We ran RPBE on TiAl2 (I4/mmm) and found that its volume is 16.6 Å³/atom. Experimentally, TiAl2 (Cmmm) has a volume of 16.09 Å³/atom (diffraction).

When monoclinic HfGeSiO₆ (P2, monoclinic) is calculated with r²SCAN, the volume is 17.9 Å³/atom.

When monoclinic Ta₂Nb₂CN₃ (Cm, monoclinic) (-1.5% uniaxial strain along [100]) is calculated with PBE, the volume is 10.9 Å³/atom.

When monoclinic ordered Hf₀.₅Zr₁.₅CN (Cm, monoclinic) is calculated with LDA, the volume is 11.9 Å³/atom.

When L11 NiCu (R3̄m, rhombohedral) is calculated with LDA, the volume is 10.4 Å³/atom.

We ran PBE on PbHgSSe (Pmm2) and found that its volume is 28.2 Å³/atom.

We ran SevenNet-0 (machine-learned potential) on LaH2F (P6/mmm) (-0.8% uniaxial strain along [11-20]) and found that its volume is 17.6 Å³/atom.

When orthorhombic SnTiO₂Se (Pmm2, orthorhombic) is calculated with SevenNet-0 (machine-learned potential) (remark: doubtful: it relaxed to a cell whose proportions differ from the given one's by over 8%), the volume is 18.0 Å³/atom.

When gamma-titanium aluminide (P4/mmm, tetragonal) is calculated with PET-OMAD-S (machine-learned potential), the volume is 15.8 Å³/atom.

We ran SevenNet-l3i5 (machine-learned potential) on CdZnSc4O8 (F-43m) and found that its volume is 12.8 Å³/atom.

When hexagonal molybdenum ditelluride (-1.5% biaxial strain in the (0001) plane) is calculated with rev-vdW-DF2, the volume is 24.8 Å³/atom. Experimentally, unstrained MoTe2 (P63/mmc) has a volume of 24.96 Å³/atom (diffraction).

We ran PBE on tetragonal Mn₃Co₃Pt₂ (P4mm, tetragonal) (-2.4% uniaxial strain along [110]) (remark: not the ground state) and found that its volume is 13.2 Å³/atom.